Computed values

[BEEF-vdW] In2CuMn (space group P4/mmm, #123): average volume per atom = 18 Å3/atom
[DFT-r2SCAN] (001)-oriented InNbTi2 surface (space group Cmcm, #63), 7.1 Å thick film: average distance from each atom to its closest neighbor = 2.723 Å, slab thickness between the outermost nuclei = 4.977 Å, shortest interatomic distance = 2.648 Å
[BLYP+U] Mn2SeSO8 (space group Amm2, #38): electron band mass = 0.58 m_e
[DFT-HSE06] ScRh3B4 (space group P63/m): electronic DOS in a window of about ±0.4 eV centered on the Fermi energy = 0.129 states/eV per atom
[DFT-HSE06] thoreaulite (SnTa2O6), Bi_{Sn} defect, 1 out of 4: calculated widest DOS gap near the Fermi level EF = 3.016 eV, calculated HOMO-LUMO gap = 0.000 eV
[PET-OMat-S+D3(BJ) (machine-learned potential)] Ga2Te2Se (space group Cc, #9): bulk elastic modulus = 29 GPa; vs experimental value: Ga2Te2Se (defect zincblende, aperiodic 2D vacancy structures, F-43m): bulk modulus = 38 GPa (powder, 300 K, high-pressure X-ray diffraction in diamond anvil cell)
[DFT-HSE06] (11-20)-oriented Zr2BTe surface (space group P63/mmc, #194), 3.6 Å thick film (remark: doubtful: it includes the strain energy of another functional's geometry): surface energy per unit area = 1.5 J/m2
[DFT-PBEsol] ilmenite-type ZnTiO3 (space group R-3): formation energy = -2.5 eV per atom; vs experimental value: formation enthalpy = -309.1 kcal/mol (298 K)
[DFT-PBEsol] BaCa2Mg, (110) film, about 12 Å thick (on the ordered crystal's own axes), with Li for the outermost Ca (remark: doubtful): electronic DOS in a window of about ±0.2 eV centered on the Fermi energy = 0.915 states/eV per atom
[DFT-r2SCAN] (001)-oriented In2PtSc surface (space group Cmcm, #63), 7.6 Å thick film: electronic DOS in a window of about ±0.2 eV centered on the Fermi energy = 0.603 states/eV per atom
[DFT-HSE06] (11-20)-oriented HfBe2 surface (space group P6/mmm, #191), 3.8 Å thick film: electronic DOS in a window of about ±0.2 eV centered on the Fermi energy = 0.723 states/eV per atom
[DFT-HSE06] AuSi15C16 (space group Cm, #8): calculated widest DOS gap near the Fermi level EF = 1.512 eV, calculated HOMO-LUMO gap = 0.802 eV, largest local spin magnetic moment μ_spin = 0.427 Bohr magnetons
[DFT-r2SCAN] Pt2Co5Rh (space group I4/mmm, #139), V_{Rh}^{×} defect, calculated in a cell of 32 atoms: mean radial displacement of the defect's first coordination shell (positive outward) = -0.043 Å, largest displacement magnitude among host-lattice atoms = 0.050 Å
[HISS] Ga3Al2P4Sb (space group Imm2), (010) surface, 4.0 Å film: EA = 3.4 eV
[DFT (LDA)] Sr2ZnAsBi (space group P21/m, #11), Ar_{i}^{×} defect, 30 atoms per supercell, pure elements as reference (remark: doubtful: it includes the strain energy of another functional's geometry): formation enthalpy = 1.2 eV
[r2SCAN+rVV10] SnSiS3 (space group R3c, #161) (remark: doubtful): average volume per atom = 26 Å3/atom
[DFT-HSE06] RhScSr3O6 (space group R-3c, #167), Ba_{Sr} defect, 1 out of 12: calculated widest DOS gap near the Fermi level EF = 4.165 eV, calculated HOMO-LUMO gap = 4.165 eV
[DFT-HSE06] Al4NP2Sb (space group Pmm2, #25): electronic DOS in a window of about ±0.4 eV centered on the Fermi energy = 0.062 states/eV per atom
[DFT-HSE06] (110)-oriented Ni3PtCo surface (space group I4mm, #107), 3.6 Å thick film: calculated band gap Eg = 0.0 eV
[r2SCANh] Al2BaO4 (space group C2, #5): calculated band gap Eg = 5.4 eV; vs experimental value: Al2BaO4 (P63): optical gap = 6.5 eV (roughly, at 10 K, by ultraviolet excitation spectroscopy, on a powder)
[DFT-HSE06] Ba3MgY3Se8 (space group R-3m), Te substituting for Se (6-fold site), 1 in 16: electronic DOS in a window of about ±0.4 eV centered on the Fermi energy = 0.201 states/eV per atom
[DFT-HSE06] Co2CaSi2, (100) thin film, ~10 Å thick, outermost Co replaced by Ni: calculated band gap Eg = 0.0 eV
[DFT-r2SCAN] CoMnV6 (space group P4/mmm, #123), H_{i}^{×} defect, calculated in a cell of 32 atoms: largest displacement magnitude among host-lattice atoms = 0.113 Å
[PET-MAD-S 1.6 (machine-learned potential)] ordered Hf0.4Zr0.6N (space group I4/mmm, #139): lowest zone-center optical phonon frequency (negative if imaginary) = 84.06 1/cm